Computed values

Mn₂Ba₂As₂O in P6₃/mmc, no. 194 was studied in PBEsol (remark: not the ground state), where its energy of formation equals -1.0 eV/atom. ordered HfSSe₀.₅Te₀.₅ in P3m1, no. 156 was studied in PBE, where its calculated band gap equals 0.0 eV. Within PET-MAD-S 1.6 (machine-learned potential), ZnGeSn₂P₄ in I4̄, no. 82 is found to have a volume of 23 Å³/atom. AlN in Fm3̄m, no. 225 (pressure: 3 GPa) was studied in r2SCAN, where its mean electronic relative permittivity equals 4.722. Experiment gives AlN (P63mc) at ambient pressure an electronic permittivity of 4.6. Within PBEsol, ordered Sc₀.₆Al₀.₄N in Immm, no. 71 ((001)-plane biaxial strain: -0.5%) is found to have a lattice constant a of 3.030 Å, a lattice constant b of 4.365 Å, a lattice constant c of 15.26 Å, a density of 4.260 g/cm³, a mean distance to the nearest neighbour of 2.117 Å and a shortest distance from N to its first shell of neighbours of 2.077 Å. HfSiO₄ in P6̄m2, no. 187 ((0001)-plane biaxial strain: -4.5%) was studied in AM05, where its hole mass (harmonic mean over directions) equals 1.754 m_e. B4 MgO was studied in PET-OMAD-S (machine-learned potential) (remark: without LO-TO splitting), where its top optical phonon equals 525 cm-1. As measured, MgO (rocksalt, Fm-3m) has a highest zone-centre phonon of 401 cm⁻¹ (powder, IR absorption). WMoS3Se in P3m1 (+1% biaxial strain in the (0001) plane, other dimensions held) was studied in GFN1-xTB (tight binding), where its energy relative to the unstrained cell equals 2.247 meV/atom and its mean in-plane stress, positive in tension equals 1.990 GPa. PbHfSr₂O₆ in P4/mmm, no. 123 was studied in PBEsol, where its mean electron mass equals 0.22 m_e. Within PBEsol, AlCu₆Ge in Pmm2, no. 25 ((100) in-plane biaxial strain of +2%, no out-of-plane cell relaxation) is found to have a mean distance to the nearest neighbour of 2.573 Å, a shortest distance from Cu to its first shell of neighbours of 2.566 Å and a longest distance from Cu to its first shell of neighbours of 2.679 Å. Within vdW-DF-C09, cubic WO₃ (-3% uniaxial deformation along [110]) is found to have an energy relative to the unstrained cell of 8.822 meV/atom and a uniaxial stress, positive in tension of -6.709 GPa. Within rev-vdW-DF2, a two-dimensional structure of GeTe is found to have a hole mass (harmonic mean over directions) of 0.140 m_e. Within r2SCAN, WGeTi in C2/m, no. 12 is found to have a mean distance from the Ti site to its 10 nearest neighbours of 2.859 Å. Within PET-OMAD-S+D3(BJ) (machine-learned potential), beta-AlLiH₄ (+1% uniaxial deformation along [001]) is found to have a volume of 8 Å³/atom. When unstrained AlLiH4 (P21/c) is measured, the volume is 11.47 Å³/atom (diffraction). Within PBE, HfSi₂ in I4/mmm, no. 139 is found to have a density of states within about 0.2 eV of the Fermi level of 0.677 states/eV per atom and a mean Fermi velocity of 5.360 10⁵ m/s. perovskite SnBaO₃ (-1% uniaxial deformation along [001]) was studied in PBEsol, where its calculated band gap equals 0.9 eV. Experiment gives unstrained SnBaO3 (cubic perovskite, Pm-3m) a band gap of 2.95 eV (single crystal, optical transmission).